Computed values

Task: estimate the r²SCAN result for AlN [Fm-3m] (at 3 GPa) (remark: without LO-TO splitting).
Answer: highest phonon wavenumber at q = 0 (without LO–TO splitting) 480 cm⁻¹
When AlN (F-43m) is measured, the highest zone-centre phonon is 646 cm⁻¹ (film, infrared spectroscopic ellipsometry).